Simulation summary

compound  space group  system  theory  remark  result  experimental value
orthorhombic SiP2  Pbam  sheet, 2 layers  r²SCAN+D3(BJ)  -  electron affinity χ 4.20 eV  -
wurtzite InN  -  -  r2SCAN  -  volume per atom 15.6 A^3/atom  volume = 15.39 Å³/atom (diffraction)
trigonal ZnSiN2  P3m1  (11-20) facet, 4.6 Å slab  PBEsol+D3(BJ)  -  electron affinity χ 4.47 eV  -
PbFCl-type BaFI  -  point defect I_i^{0}, 24-atom simulation cell  PBEsol  doubtful  total spin moment per cell 0.333 Bohr magnetons; largest local magnetic moment (spin contribution) 0.069 Bohr magnetons  -
4H-SnS2  P63mc  2D form, 3-layer slab  HSE06@PBE  -  electron affinity χ 5.11 eV  SnS2 (P-3m1): electron affinity = 4.24 eV
MoGeSi  Pmn21  (100) surface, 10.1 Å film  PBE  doubtful: it includes the strain energy of another functional's geometry  surface energy per unit area 1.96 J/m^2  -
GeSSe  P3m1  sheet, 3 layers  PBEsol0  doubtful: the step to a band edge, which was taken from another method's bands, may not hold here  electron affinity χ 5.95 eV  -
Ag  -  (10-10) film, about 7 Å thick  LDA (VWN)  -  computed bandgap 0.00 eV  -
trigonal TaWN2  P3m1  -  PBE  -  volume per atom 12.6 A^3/atom  -
rhombohedral NaYbS2  R-3m  -  PBE  -  lattice parameter a 3.914 Å; unit cell dimension c 20.00 Å; volumetric mass density 4.884 g/cm^3; ⟨dNN⟩ 2.759 Å; shortest interatomic distance d_min 2.706 Å  a = 3.895, c = 19.831 Å (rhombohedral alpha-NaFeO2 delafossite, hexagonal setting, X-ray diffraction)
tetragonal InAlP2  P-4m2  point defect Pb_In, 1 out of 8  PBE  -  computed largest Eg near the Fermi energy 0.619 eV; computed energy gap between occupied and unoccupied states 0.000 eV  In0.5Al0.5P (zincblende random alloy, F-43m): smallest direct gap = 2.6 eV (film, low-temperature optical absorption)
orthorhombic Ti2CN  Pmmn  point defect H_i^{0}, 32-atom supercell, elemental reference states  LDA  doubtful: it includes the strain energy of another functional's geometry  energy of formation 0.96 eV  -
rhombohedral KRb2Au3Sb2  R-3m  point defect Ba_K, 1 out of 4  PBEsol  doubtful  ΔE_sub -0.31 eV  -
monoclinic SnGe2SiO8  P2  point defect V_O^{0} (site 3 of 4), 24-atom simulation cell  PBEsol  -  mean radial displacement of the defect's first coordination shell (positive outward) -0.105 Å; maximum displacement of a host atom from its unrelaxed position 0.456 Å  -
Sn4GeSeTe4  R3m  (11-20) surface, 8.7 Å film  SevenNet-l3i5 (machine-learned potential)  -  surface energy per unit area 0.19 J/m^2  -
orthorhombic Fe2Co2PtNi  Amm2  -  PBEsol  -  formation energy per atom -0.06 eV/atom  -
orthorhombic P2Te3  Pnma  (010) facet, 5.8 Å slab  LDA  -  electron affinity χ 4.65 eV  -
monoclinic CaMgH4  P21/m  -  SCAN  -  computed smallest valence-to-conduction band gap at the same k-point 3.591 eV  -
Hf2ZrTiO8  C222  -  HSE06  -  computed largest Eg near the Fermi energy 4.634 eV; computed energy gap between occupied and unoccupied states 4.634 eV  -
rhombohedral TaS2  R-3m  2D form, 4-layer slab  PBE+D3(BJ)  -  density of electronic states g(E) within roughly 0.2 eV on either side of the Fermi level 0.479 states/eV per atom  -
hexagonal BaAlSi  P-6m2  (11-20) facet, 10.7 Å slab  r2SCAN  -  work function φ 3.15 eV  -
WMoSeTe3  Pm  sheet, 3 layers  rev-vdW-DF2  -  computed bandgap 0.67 eV  -
Ni3AgZn4  Cmmm  (010) surface, 18.0 Å film  LDA  -  computed bandgap 0.00 eV  -
bcc W  -  -  WC  -  density of electronic states g(E) within roughly 0.4 eV on either side of the Fermi level 0.495 states/eV per atom  -